DFT results

Crystal & Symmetry & System & Method & Remark & Result & experimental value \\
\hline
monoclinic ZrTiSi$_2$ (0 1 0) surface & P2$_1$/m & 5.5-Å-thick slab & LDA & - & surface energy per unit area 2.17 J/m2 & - \\
hexagonal Cr$_2$AsSb (11$\bar{2}$0) surface & P$\bar{6}$m2 & 3.8-Å-thick slab & BLYP & - & density of states within about 0.2 eV of the Fermi energy 0.456 states/eV per atom; spin polarization ratio near the Fermi energy 63.42 %; max. atomic spin moment m$_s$ 3.151 μ_B & - \\
monoclinic In$_2$Te$_2$S (0 1 0) surface & Cm & 8.5-Å-thick slab & PBE & - & electron affinity 4.14 eV & - \\
rhombohedral YAlO$_3$ (11$\bar{2}$0) surface & R$\bar{3}$c & 5.3-Å-thick slab & PET-MAD-S 1.6+D3(BJ) (machine-learned potential) & - & surface energy per unit area 1.68 J/m2 & - \\
rutile TiO$_2$ (1 0 1) surface & - & 5.0-Å-thick slab & HSE06 & - & calculated lowest direct bandgap 4.013 eV & bulk TiO2 (rutile, P42/mnm): smallest direct gap 3.2 eV \\
beta-MoSi$_2$ (11$\bar{2}$0) surface & P6$_2$22 & 3.8-Å-thick slab & PBE & - & calculated bandgap 0.00 eV & - \\
rhombohedral AuInTe$_2$ (11$\bar{2}$0) surface & R3m & 9.3-Å-thick slab & PET-OMAD-S (machine-learned potential) & - & surface energy per unit area 0.16 J/m2 & - \\
HgTe & - & (110) film, thickness ≈ 7 Å & PBE & - & electron affinity 4.25 eV & - \\
trigonal Zn$_2$SeS (11$\bar{2}$0) surface & P3m1 & 5.8-Å-thick slab & r²SCAN & - & surface energy per unit area 0.45 J/m2 & - \\
CuPt-ordered Ga$_2$PAs & - & neutral antisite As on the Ga sublattice (next to 3 As and 1 P), calculated in a cell of 28 atoms & PBE0@PBE & doubtful & calculated largest spacing between adjacent energy levels near the Fermi level 1.096 eV & undoped GaP0.5As0.5 (alloy, F-43m): band gap 2.05 eV \\
WMoS4 & R3m & neutral S-on-W antisite, 24-atom cell & PBE+D3(BJ) & - & calculated largest spacing between adjacent energy levels near the Fermi level 0.261 eV; calculated HOMO-LUMO gap 0.000 eV & Mo0.5W0.5S2 (R3m): band gap 2.2 eV (nanostructure, 1 layer, 295 K, scanning tunnelling spectroscopy) \\
ZrTiN2 & P4/mmm & (110) surface, 8.8 Å film & MACE-MPA-0 (machine-learned potential) & - & surface energy per unit area 1.27 J/m2 & - \\
monoclinic In$_3$Ga$_3$As$_2$P$_3$Sb & Pm & - & PET-OMat-S (machine-learned potential) & - & Hill-averaged shear modulus G$_H$ 31.68 GPa; Young's modulus (Voigt–Reuss–Hill average) 79.71 GPa; highest Γ-point phonon frequency of the simulation cell 309.3 cm⁻¹; ΔH$_{mix}$ relative to In$_3$Ga$_3$As$_5$Sb (Pm) and In$_3$Ga$_3$P$_5$Sb (Pm) 4.180 meV/atom; ν$_H$ 0.258; Vickers hardness (empirical model) 4.784 GPa & - \\
triclinic CuC$_2$N$_2$S$_2$ & P$\bar{1}$ & sheet, 2 monolayers & PBE+D3(BJ) & not the ground state; doubtful & cleavage energy E$_{cl}$ 0.23 J/m2 & - \\
tetragonal MgCr$_2$O$_4$ & I4$_1$/amd & Ag dopant on a Mg site, sublattice concentration 1/4 & PBEsol+U & doubtful & total magnetization of the cell 0.004 μ_B; max. atomic spin moment m$_s$ 2.737 μ_B & - \\
Ba2LaTaO6 & C2/m & - & HSE06@PBE & - & calculated lowest direct bandgap 5.473 eV & - \\
HfTiSi4 & P21/m & neutral Si vacancy (site 2 of 4), 24-atom cell & r²SCAN & - & density of states within about 0.4 eV of the Fermi energy 0.288 states/eV per atom & - \\
rhombohedral TaNb$_2$N$_3$ (10$\bar{1}$0) surface & R32 & 4.4-Å-thick slab & PET-MAD-S 1.6 (machine-learned potential) & - & surface energy per unit area 3.30 J/m2 & - \\
monoclinic MoReSe$_4$ & Cm & sheet, layer count 1 & rev-vdW-DF2 & - & density of states within about 0.2 eV of the Fermi energy 0.424 states/eV per atom & - \\
marcasite-type RuAs$_2$ (0 1 0) surface & - & 12.3-Å-thick slab & HSE06 & - & IP 5.55 eV & - \\
Zr2CuSe4 & I41/amd & neutral Zr vacancy, 28-atom cell & vdW-DF-cx & - & density of states within about 0.4 eV of the Fermi energy 0.204 states/eV per atom & - \\
cubic Mg$_2$OsH$_6$ & Fm$\bar{3}$m & Na dopant on a Mg site, sublattice concentration 1/8 & PBE & - & total magnetization of the cell 1 μ_B; max. atomic spin moment m$_s$ 0.204 μ_B & - \\
rhombohedral SiSn (0001) surface & R$\bar{3}$m & d$_{slab}$ = 6.9 Å, hydrogen termination & PBE+D3 & - & calculated lowest direct bandgap 0.870 eV & - \\
wurtzite SiGe (10$\bar{1}$0) surface & P6$_3$mc & d$_{slab}$ = 16.9 Å, hydrogen termination & SCAN & - & electron affinity 3.59 eV & - \\